Task: estimate the PBE result for the strontium titanium niobium oxide Sr2TiNbO6 [P4/mmm].
Answer: density of states within about 0.2 eV of the Fermi energy 0.204 states/eV per atom

Q: What does LDA give for ordered ZnS0.6Te0.4 [I4/mmm]?
A: The heat of formation is -0.39 eV per atom.

Task: estimate the PBE result for a 2D sheet of ordered ZrSSe0.5Te0.5 (+3% biaxial strain in its plane) (remark: doubtful).
Answer: E_vac − E_CBM 4.91 eV

Q: What does PBE give for the lead silicide PbSi2 [C2/m] (on the lattice of SnSi2)?
A: The average nearest-neighbour interatomic distance is 2.425 Å and the ⟨dNN⟩ (Pb site, 4-fold coordination) is 2.705 Å.

Task: estimate the SevenNet-l3i5 (machine-learned potential) result for Al2AsN [Cm] (+1% biaxial strain in the (010) plane).
Answer: ΔE vs. the undeformed cell 1.473 meV per atom and mean in-plane stress (negative in compression) 1.471 GPa

Task: estimate the PET-OMAD-S (machine-learned potential) result for Lu3ZrTe4 [Pm-3m].
Answer: volume 26.4 Å^3/atom

Task: estimate the LDA result for HfSSe [P3m1] (-1.5% biaxial strain in the (0001) plane).
Answer: ΔE vs. the undeformed cell 5.182 meV per atom and mean in-plane stress (negative in compression) -2.577 GPa

Q: What does LDA give for MoZrSiGe [Pmmm] (at 6 GPa)?
A: The density of states within about 0.2 eV of the Fermi energy is 0.554 states/eV per atom and the Fermi-surface average of vF is 5.485 10⁵ m/s.

Q: What does PBEsol give for YLuAl2O6 [P-3m1]?
A: The harmonic average of the effective mass of holes over crystal directions is 1.261 m0.

Q: What does PBE give for ordered GeSe0.75S0.25 [Pm-3m]?
A: The aggregate compressional wave velocity VP is 4.772 km s⁻¹, the polycrystalline transverse sound velocity is 2.942 km s⁻¹ and the θD^el is 344.4 K.

Q: What does LDA give for the copper indium bromide CuInBr4 [P3m1]?
A: The magnetization M is 0.02 μB per atom.

Q: What does PBE give for intermetallic IrAl3 [Pm-3m]?
A: The softest optical mode frequency at q = 0 (negative if unstable) is 124.2 cm⁻¹.

Task: estimate the PBEsol result for AgCu2Sn [F-43m].
Answer: volume 15.4 Å^3/atom

Q: What does PBE+D3(BJ) give for the tungsten molybdenum rhenium sulfide WMo2ReS8 [Pmm2]?
A: The d_max from W to its first coordination shell is 2.403 Å.

Task: estimate the HSE06@PBE result for the gallium aluminum nitride Ga5AlN6 [P3m1].
Answer: theoretical Eg^dir 3.458 eV

Q: What does HSE06@PBE give for Cd4HgTe5 [P3m1]?
A: The theoretical Eg^dir is 0.893 eV.
When Cd4HgTe5 (alloy, F-43m) is measured, the band gap is 1.05 eV (300 K, optical transmission).

Q: What does PBE give for a sheet of SnSSe (remark: doubtful)?
A: The effective mass of electrons is 0.33 m0.

Task: estimate the LDA result for ReNbS2Se2 [P3m1] (remark: doubtful: it includes the strain energy of another functional's geometry).
Answer: heat of formation -0.71 eV per atom

Task: estimate the PET-OMAD-S (machine-learned potential) result for a 2D sheet of platinum sulfide PtS2 (on the lattice of PtSe2).
Answer: softest optical mode frequency at q = 0 (negative if unstable) 293.2 cm⁻¹

Task: estimate the PBE result for ordered CeSn0.5Si0.5O4 [I-4m2] (-2% biaxial strain in the (110) plane) (remark: without LO-TO splitting).
Answer: highest Γ-point phonon frequency 847 cm⁻¹

Q: What does WC give for Zr3Mo2N5 [R-3m] (at 4 GPa)?
A: The density of states within about 0.2 eV of the Fermi energy is 0.483 states/eV per atom.

Task: estimate the LDA result for CsLiPb2Cl6 [P4/mmm].
Answer: volume 33.3 Å^3/atom

Task: estimate the PBE+D3(BJ) result for Sb2Te3 [Pnma] (+2.4% uniaxial strain along [001], other dimensions held).
Answer: average nearest-neighbour interatomic distance 2.905 Å, min. Te–1NN distance 2.849 Å and d_max from Te to its first coordination shell 3.335 Å

Task: estimate the HSE06@PBE result for smithsonite (ZnCO3) (+1.5% biaxial strain in the (0001) plane).
Answer: theoretical Eg^dir 6.749 eV

Q: What does PBEsol give for the tantalum sulfide Ta2S5 [Cmmm] (at 3 GPa)?
A: The volume is 23.0 Å^3/atom.

Task: estimate the PBEsol result for ordered Sn0.5Ge0.5N [Ima2].
Answer: theoretical band gap 0.63 eV

Q: What does PBE0@PBE give for ordered GaP0.5Sb0.25As0.25 [Cm]?
A: The theoretical band gap is 1.48 eV.

Task: estimate the r2SCAN result for ordered Mg0.5Zn0.5Si0.5Ge0.5O3 [R3] (-3% biaxial strain in the (0001) plane).
Answer: theoretical band gap 4.50 eV

Task: estimate the HSE06@PBE result for the cesium antimonide Cs3Sb [Fm-3m] (at 2 GPa).
Answer: theoretical band gap 1.45 eV
Measurements on Cs3Sb (DO3, Fm-3m) at ambient pressure find a band gap of 1.6 eV.

Q: What does r2SCAN give for BiFePbBaO6 [F-43m] (no spin) (remark: doubtful)?
A: The density of states within about 0.4 eV of the Fermi energy is 0.862 states/eV per atom.

Q: What does SevenNet-l3i5 (machine-learned potential) give for the tantalum tungsten molybdenum phosphide TaWMo2P4 [P-6m2] (remark: without LO-TO splitting)?
A: The highest Γ-point phonon frequency is 461 cm⁻¹.

Q: What does r2SCAN give for Sc4YInN6 [Pm]?
A: The volume is 12.1 Å^3/atom.